AlPt [No. 129] was studied in HSE12s, where its density of electronic states g(E) within roughly 0.4 eV on either side of the Fermi level equals 0.234 states/eV per atom.
VInSe$_2$ [No. 187] was studied in LDA, where its density of electronic states g(E) within roughly 0.4 eV on either side of the Fermi level equals 0.501 states/eV per atom.
AlB2-type MnB2 [P6/mmm] (-0.75% uniaxial strain along [1-100]) was studied in r2SCAN+SOC, where its density of electronic states g(E) within roughly 0.4 eV on either side of the Fermi level equals 0.145 states/eV per atom, its highest spin moment of any atom equals 3.023 μB and its maximum absolute local orbital moment equals 0.005 μB. In experiments on unstrained MnB2 (P6/mmm), the ordered moment is 2.6 μB (for Mn, by neutron diffraction).
Ga$_4$CuAg [No. 123] was studied in HSE06, where its density of electronic states g(E) within roughly 0.4 eV on either side of the Fermi level equals 0.255 states/eV per atom.
Ca3As2P [P-62m] (+1.5% uniaxial strain along [0001], other dimensions held) was studied in rVV10, where its density of electronic states g(E) within roughly 0.4 eV on either side of the Fermi level equals 0.095 states/eV per atom.
Within TPSS, AuPtMg$_2$Sb$_2$ [No. 115] is found to have a density of electronic states g(E) within roughly 0.4 eV on either side of the Fermi level of 0.229 states/eV per atom.
Within PBEsol, Y$_2$GeS [No. 166] is found to have a density of electronic states g(E) within roughly 0.4 eV on either side of the Fermi level of 0.318 states/eV per atom and a maximum phonon frequency at Γ (simulation cell) of 255.2 cm⁻¹.
Within OFR2, TaTe [P-6m2] is found to have a density of electronic states g(E) within roughly 0.4 eV on either side of the Fermi level of 0.679 states/eV per atom.